{"compound": "Ca1 Ge2 Ir1", "space_group": "R-3m, No. 166", "method": "HSE06", "volume per atom [Å³ per atom]": 19}
{"compound": "pyrite-type PbO2", "space_group": "Pa-3", "method": "PET-MAD-S 1.6+D3(BJ) (machine-learned potential)", "remark": "without LO-TO splitting", "maximum zone-center phonon frequency (no LO-TO splitting) [1/cm]": 548, "measured": "PbO2 (P42/mnm): highest zone-centre phonon = 653 cm⁻¹ (Raman)"}
{"compound": "tetragonal zirconia", "method": "MS1", "volume per atom [Å³ per atom]": 11, "measured": "volume = 11.13 Å³/atom (diffraction)"}
{"compound": "Ag1 Au1 Mg2", "space_group": "P4/mmm, No. 123", "method": "PBEsol", "lowest optical-branch frequency at the BZ center (negative for an imaginary mode) [1/cm]": 50.83, "ρ_ph(300 K) in the ab plane [μΩ-cm]": 4.991, "phonon resistivity ρ_ph parallel to c at T = 300 K [μΩ-cm]": 5.066, "λ": 0.289, "electron MFP at 300 K [nm]": 19.99}
{"compound": "Ba2 Hf1 Mn1 O6", "space_group": "Fm-3m, No. 225", "method": "r²SCAN+rVV10", "remark": "not the ground state", "volume per atom [Å³ per atom]": 13}
{"compound": "Cs2NaIrCl6", "space_group": "Fm-3m", "method": "MACE-MPA-0+D3(BJ) (machine-learned potential)", "incompressibility [GPa]": 25}
{"compound": "Al3 B2 N3 P2", "space_group": "R3m, No. 160", "method": "PET-OMAD-S (machine-learned potential)", "remark": "without LO-TO splitting", "maximum zone-center phonon frequency (no LO-TO splitting) [1/cm]": 880}
{"compound": "graphite (carbon)", "space_group": "P63/mmc, No. 194", "system": "+2% uniaxial strain parallel to [1-100]", "method": "GFN1-xTB (tight binding)", "remark": "without LO-TO splitting", "maximum zone-center phonon frequency (no LO-TO splitting) [1/cm]": 1486, "measured": "unstrained C (hexagonal graphite, P63/mmc): highest zone-centre phonon = 1588 cm⁻¹ (298 K, E1u mode, infrared-active, infrared reflectance)"}
{"compound": "Cs1 F5 Sn2", "space_group": "I4/mmm, No. 139", "method": "rev-vdW-DF2", "volume per atom [Å³ per atom]": 19}
{"compound": "N1 O1 P1", "space_group": "P32, No. 145", "method": "HSE06", "calculated band gap [eV]": 7.2}
{"compound": "Cu2ZnSiS2Se2", "space_group": "Fmm2", "method": "PBEsol", "incompressibility [GPa]": 82}
{"compound": "O8 Sn1 Sr4 Ti1", "space_group": "C2/m, No. 12", "method": "LDA+U", "volume per atom [Å³ per atom]": 14}
{"compound": "silver hexafluoroantimonate", "space_group": "R-3, No. 148", "method": "HISS", "calculated band gap [eV]": 5.1}
{"compound": "C1 Mg1 Ta2", "space_group": "P63/mmc, No. 194", "method": "r²SCAN-L", "E_form [eV atom⁻¹]": -0.3}
{"compound": "BaCaMg2Au4Sn2", "space_group": "C222", "method": "PBEsol+D3(BJ)", "remark": "doubtful: it includes the strain energy of another functional's geometry", "E_form [eV atom⁻¹]": -0.6}
{"compound": "C5 Si4 Sn1", "space_group": "Imm2, No. 44", "method": "HSE06", "calculated band gap [eV]": 1.7}
{"compound": "Bi1 Mg1 O3", "space_group": "R-3, No. 148", "method": "HSE06", "calculated band gap [eV]": 1.8}
{"compound": "Y2In2Se5S", "space_group": "Cm", "system": "-3% uniaxial strain along [001]", "method": "LDA", "strain-induced change in total energy [meV atom⁻¹]": 4.376, "uniaxial tensile stress (negative in compression) [GPa]": -1.695}
{"compound": "Hf2Ta3VC6", "space_group": "P-3m1", "method": "PBEsol+DMFT", "largest lasting magnetic moment of any d shell in the paramagnetic regime [μB]": 0.247, "max. instantaneous d moment [μB]": 1.790, "mass enhancement factor": 1.113}
{"compound": "magnesium boron nitride", "space_group": "P4/mmm, No. 123", "method": "HSE06", "calculated smallest valence-to-conduction band gap at the same k-point [eV]": 1.453}
{"compound": "Cd4 Hg2 S1 Te5", "space_group": "P3m1, No. 156", "method": "PBE0-1/3", "calculated band gap [eV]": 1.5}
{"compound": "barium metaniobate", "space_group": "C2/m, No. 12", "system": "-0.8% uniaxial strain parallel to [001]", "method": "SevenNet-l3i5 (machine-learned potential)", "strain-induced change in total energy [meV atom⁻¹]": 0.387, "uniaxial tensile stress (negative in compression) [GPa]": -0.955}
{"compound": "Cs2 F5 Nb1 O1", "space_group": "I4mm, No. 107", "method": "vdW-DF-cx", "volume per atom [Å³ per atom]": 21}
{"compound": "Ga5P3As2", "space_group": "Imm2", "method": "PBEsol", "volume per atom [Å³ per atom]": 21}
{"compound": "Bi5 O8 S1 Sb1", "space_group": "P1, No. 1", "method": "r2SCAN", "polycrystalline transverse sound velocity [km/s]": 1.591, "Debye characteristic temperature from elastic data [K]": 195.2}
{"compound": "Ga1 Mg1 Ni2", "space_group": "P63/mmc, No. 194", "method": "PET-OMat-S (machine-learned potential)", "remark": "without LO-TO splitting", "maximum zone-center phonon frequency (no LO-TO splitting) [1/cm]": 322}
{"compound": "Cd1 Ge1 Se4 Zn1", "space_group": "I-4, No. 82", "method": "r2SCAN", "mean clamped-ion dielectric constant": 6.397, "direction-averaged n(0)": 2.529}
{"compound": "HfSn2", "space_group": "Cmcm", "method": "HISS", "density of states within about 0.2 eV of the Fermi energy [states/eV per atom]": 0.280}
{"compound": "cubic strontium chloride", "system": "(111) plane strained biaxially by +1.2%", "method": "r2SCAN", "lowest optical-branch frequency at the BZ center (negative for an imaginary mode) [1/cm]": 132.9, "mean phonon thermal conductivity κ_ph at a temperature of 300 K [W m⁻¹ K⁻¹]": 2.503, "lattice thermal conductivity perpendicular to the c axis at 300 K [W m⁻¹ K⁻¹]": 2.401, "lattice thermal conductivity parallel to c (300 K) [W m⁻¹ K⁻¹]": 2.708, "isotopically pure lattice thermal conductivity κ_pure at 300 K, averaged over x, y and z [W m⁻¹ K⁻¹]": 2.519, "measured": "unstrained SrCl2 (Fm-3m): thermal conductivity = 2.2074 W/(m K) (ceramic, 299.01 K, 99% dense, hot pressed with 3 vol% TiO2, corrected for radiation and TiO2, radial heat flow), thermal conductivity = 2.2074 W/(m K) (ceramic, 299.01 K, hot pressed with 3 vol% TiO2, corrected for TiO2 and radiation, radial heat flow)"}
{"compound": "ZrRuGa", "space_group": "Imma", "method": "HSE06", "calculated band gap [eV]": 0.0}
{"compound": "Au1 B1", "space_group": "P-3m1, No. 164", "system": "in the unit cell of PtB", "method": "PBEsol", "density of states within about 0.2 eV of the Fermi energy [states/eV per atom]": 0.445, "avg. Fermi velocity v_F [10⁵ m/s]": 6.503}
{"compound": "BaSrCdB2O6", "space_group": "Cm", "method": "SevenNet-0 (machine-learned potential)", "incompressibility [GPa]": 75}